Calculated properties

Calculations on In$_{32}$S$_{32}$Sn$_7$Te [R3, rhombohedral] with HSEsol yield a formation energy of -0.6 eV per atom.
With r2SCAN+rVV10, we obtain for YBiAsI3 [P3] a formation energy of -1.0 eV per atom.
With r²SCAN, we obtain for Bi2WO6 [C2] a formation energy of -1.8 eV per atom. Experiment gives Bi2WO6 (Pca21) a formation enthalpy of -1441 kJ/mol (oxide-melt solution calorimetry).
Calculations on Lu$_8$N$_6$Zr$_7$ [P$\bar{3}$1m, trigonal] with r²SCAN yield a formation energy of -1.1 eV per atom.